First-principles data

Experimentally, PbAlO(BO3) (Pnma) has a volume of 11.33 Å³/atom (diffraction). According to PBE0, alpha-PbAlO(BO3) has a volume of 11.7 Å³ per atom.
According to LAK, ScCu2 in I4/mmm has a volume of 15.6 Å³ per atom.
Experimentally, LaP (Fm-3m) has a volume of 27.18 Å³/atom (diffraction). According to vdW-DF2, rock-salt LaP in #225 has a volume of 29.7 Å³ per atom.
According to PBE0, spinel CdSc2S4 has a volume of 22.3 Å³ per atom.
Experimentally, SrMgSnSe4 (Fdd2) has a volume of 28.47 Å³/atom (293 K, diffraction). At the DFT (r2SCAN) level, orthorhombic SrMgSnSe4 in #43 shows a volume of 29.3 Å³ per atom.
Measurements on CuInTe2 (I-42d) find a volume of 29.33 Å³/atom (diffraction). According to optB88-vdW, chalcopyrite CuInTe2 has a volume of 31.2 Å³ per atom.
When ZrCo (Pm-3m) is measured, the volume is 16.29 Å³/atom (diffraction). At the DFT-PBEsol level, B2 ZrCo in #221 shows a volume of 15.5 Å³ per atom.
As measured, Cu3VS4 (P-43m) has a volume of 19.59 Å³/atom (diffraction). At the DFT-PBEsol level, sulvanite Cu3VS4 in P-43m shows a volume of 18.8 Å³ per atom.
At the DFT (LDA) level, orthorhombic LaNiC2 in #38 shows a volume of 13.2 Å³ per atom.
In experiments on Be3Al2Si6O18 (P6/mcc), the volume is 11.63 Å³/atom (diffraction). According to revPBE, Be3Al2Si6O18 in P6/mcc has a volume of 12.2 Å³ per atom.
In the lab, FeAl (Pm-3m) shows a volume of 12.32 Å³/atom (diffraction). According to PBE+D3, B2 FeAl has a volume of 11.5 Å³ per atom.
As measured, MnNi (P4/mmm) has a volume of 11.89 Å³/atom (diffraction). At the r²SCANh level, tetragonal MnNi in #123 shows a volume of 12.7 Å³ per atom.
When MgTe2O5 (Pbcn) is measured, the volume is 14.44 Å³/atom (295 K, diffraction). According to BLYP, orthorhombic MgTe2O5 in #60 has a volume of 15.9 Å³ per atom.
Experimentally, Cu2CoSnS4 (I-42m) has a volume of 19.63 Å³/atom (diffraction). At the OFR2 level, Cu2CoSnS4 in I-42m shows a volume of 19.0 Å³ per atom.
Measurements on K2O2 (Cmce) find a volume of 19.10 Å³/atom (diffraction). According to optB86b-vdW, orthorhombic K2O2 in #64 has a volume of 18.7 Å³ per atom.
As measured, TiF3 (R-3c) has a volume of 14.53 Å³/atom (diffraction). According to r²SCAN+D3, rhombohedral TiF3 has a volume of 13.2 Å³ per atom.